Computed values

crystal	space group	case	functional	remark	result	experiment
Hf6TaC4N3	R3m	-	r²SCAN	-	crystal density 13.30 g cm⁻³; mean NN distance 2.260 Å; unit-cell parameter a 3.245 Å; lattice parameter c 55.15 Å; mean bond length between the Ta site and its 6 nearest neighbours 2.238 Å	-
cubic TiO2	No. 225	-	Buckingham (force field)	-	structural energy difference relative to the P42/nmc form 28.08 meV per atom	-
monoclinic SrC2	-	-1% uniaxial strain along [001]	GGA-PBE	-	hole effective mass mh* harmonically averaged over directions 3.038 m0; energy relative to the unstrained structure 0.125 meV per atom; uniaxial stress (+ tensile, − compressive) -0.170 GPa	-
GaAlAsSb	P3m1	-	DFT-LDA	-	crystal density 4.847 g cm⁻³; mean NN distance 2.489 Å; unit-cell parameter a 4.128 Å; lattice parameter c 6.813 Å; mean bond length between the As site and its 4 nearest neighbours 2.482 Å	-
TiSiC2	No. 156	-	GGA-PBEsol	-	hole effective mass mh* harmonically averaged over directions 1.577 m0	-
RuCoAl2	P4/mmm	at 3 GPa	GGA-PBEsol	-	softest optical mode frequency at q = 0 (negative if unstable) 188.2 1/cm	-
ordered In0.6Al0.4As	No. 160	-	r²SCAN	-	mean atomic volume 26 Å³/atom	-
InH2F	No. 123	-	GGA-PBEsol	-	mean atomic volume 15 Å³/atom	-
WReSe4	No. 8	+0.8% biaxial strain in the (100) plane	PBE+D3(BJ)	-	distance from rhenium to the furthest atom in its first coordination sphere 2.541 Å; out-of-plane strain ε⊥ for the (100) orientation -0.622 %	-
SnIn2Se4	-	two-dimensional structure	r²SCAN	-	mean density of states in a window of roughly ±0.2 eV centred on EF 0.264 states/eV per atom	-
α-quartz SiO2	-	-	GGA-PBE	-	mean atomic volume 13 Å³/atom	volume 12.58 Å³/atom (298 K, diffraction)
ScVC2	No. 166	+1.5% biaxial strain in the (0001) plane, other dimensions held	PET-MAD-S 1.6 (machine-learned potential)	-	energy relative to the unstrained structure 7.807 meV per atom; mean in-plane stress (negative in compression) 7.729 GPa	-
In4Te2SeS	-	two-dimensional structure	HSE06@PBE	-	computed smallest direct gap 1.590 eV	-
Tl2Al	No. 139	-	PET-OMat-S (machine-learned potential)	-	mean atomic volume 27 Å³/atom	-
ZrGeSiO6	No. 3	-	MACE-MPA-0 (machine-learned potential)	-	softest optical mode frequency at q = 0 (negative if unstable) -85.35 1/cm	-
CsVMo2O8	No. 164	-	GGA-PBEsol	-	mean atomic volume 18 Å³/atom	volume 18.45 Å³/atom (diffraction)
B1 CrN	-	-1% uniaxial strain along [111]	GGA-PBE	not the ground state; doubtful: the average over energy may be far from the value at the Fermi level itself, and can even change the other way	mean density of states in a window of roughly ±0.2 eV centred on EF 1.145 states/eV per atom	-
Y3Sc2GaN6	No. 156	+0.8% biaxial strain in the (11-20) plane	GGA-PBEsol	doubtful: the gap is so narrow that the bands may be inverted	electron band mass 0.23 m0	-
TaNbO5	P2/m	-	r²SCAN	doubtful	electron band mass 0.71 m0	-
KZnF3	No. 221	on the lattice of KCdF3	HSE06@PBE	-	computed smallest direct gap 6.076 eV	-
Na2Mn2TeO6	No. 12	-	PBE+U	-	highest spin magnetic moment among all atomic sites 4.600 μB	-
Ga2NSb	P3m1	on the lattice of Ga2NAs	GGA-PBE	-	mean density of states in a window of roughly ±0.4 eV centred on EF 0.255 states/eV per atom	-
WNbSe3Te	P3m1	-	rev-vdW-DF2	-	crystal density 7.946 g cm⁻³; mean NN distance 2.610 Å; unit-cell parameter a 3.436 Å; lattice parameter c 13.11 Å; mean bond length between the Nb site and its 6 nearest neighbours 2.604 Å	-
ordered Hf0.5Ti0.5O2	No. 216	-	GGA-PBE	-	ε(0) 5	Hf0.5Ti0.5O2 (Pbcn): static permittivity 33.3 (ceramic, quenched (high) form)